Calculated properties

rock-salt VC [Fm-3m] (+3.38% shear strain between [110] and [001]) was studied in PBEsol+DMFT, where its computed Eg equals 0.00 eV. In experiments on unstrained VC (NaCl type, Fm-3m), the band gap is 0 eV (a metal, no gap). Within PET-OMat-S (machine-learned potential), HfNb2MoO6 [R3, rhombohedral] (remark: doubtful: it relaxed to a cell whose proportions differ from the given one's by over 8%; without LO-TO splitting) is found to have a maximum zone-center phonon frequency (no LO-TO splitting) of 531 1/cm. Within optB86b-vdW, Rh5Cd [P4/mmm] (-1.2% uniaxial strain along [110]) is found to have a density of states within about 0.2 eV of the Fermi energy of 1.317 states/eV per atom. Within PET-OMAD-S (machine-learned potential), Mg2Ge [Pnma] is found to have a bulk elastic modulus of 51 GPa. In experiments on Mg2Ge (Fm-3m), the bulk modulus is 54.6 GPa (Voigt average from measured stiffnesses). Within HSE06, Y4AgAl3 [I4/mmm, tetragonal] is found to have a bulk elastic modulus of 67 GPa. Within HSE06, Mg2IrCu3 [R-3m, rhombohedral] is found to have a mean atomic volume of 14.8 Å³/atom. Ti2SnSSe5 [P3m1, trigonal] (on the lattice of Hf2SnSSe5) was studied in r2SCAN+D3(BJ), where its computed Eg equals 0.30 eV. Within PBEsol, HgPbO3 [R3c, rhombohedral] is found to have a Voigt–Reuss–Hill shear modulus of 44.38 GPa, an aggregate Young's modulus Y (VRH) of 118.9 GPa, a second-order elastic constant C11 of 221.8 GPa, a second-order elastic constant C12 of 125.0 GPa, a second-order elastic constant C13 of 87.70 GPa and a second-order elastic constant C33 of 132.3 GPa. Within r2SCAN, Mo2Zn [P-3m1, trigonal] is found to have a phonon-limited basal-plane resistivity at 300 K of 10.19 μΩ-cm, a ρc (phonon-limited, 300 K) of 14.80 μΩ-cm, an electron-phonon coupling parameter of 0.275 and an electron mean free path at 300 K of 12.07 nm. ZrWCoSi2 [I-4m2] (+3% biaxial strain in the (110) plane) was studied in HSE06, where its net magnetic moment μ equals 0.58 μ_B/atom. CoAuCu [P3m1, trigonal] (+1% biaxial strain in the (11-20) plane) was studied in r2SCAN (remark: without LO-TO splitting), where its maximum zone-center phonon frequency (no LO-TO splitting) equals 230 1/cm. Within PBEsol, HfNbV4 [F-43m, cubic] is found to have a density of states within about 0.2 eV of the Fermi energy of 1.773 states/eV per atom. Within PBEsol, Ba4SSe3 [Pmmm, orthorhombic] is found to have a ΘD (elastic) of 222.0 K. Within r2SCAN, Au2In2TeSe3 [C2, monoclinic] is found to have a formation energy of -0.37 eV atom⁻¹. C54 titanium disilicide [Fddd, orthorhombic] (+1.2% uniaxial strain along [001]) was studied in r2SCAN, where its density of states within about 0.2 eV of the Fermi energy equals 0.356 states/eV per atom, its orientationally averaged unscreened plasma frequency equals 5.304 eV, its directionally averaged resistivity–mean free path product equals 11.94 10⁻¹⁶ Ω m² and its uniaxial stress (+ tensile, − compressive) equals 4.576 GPa. Experiment gives unstrained TiSi2 (Fddd) a plasma energy of 4.2 eV (Drude fit to optical constants). Cs2AuF [R-3m, rhombohedral] was studied in SevenNet-l3i5 (machine-learned potential), where its formation energy equals -1.45 eV atom⁻¹.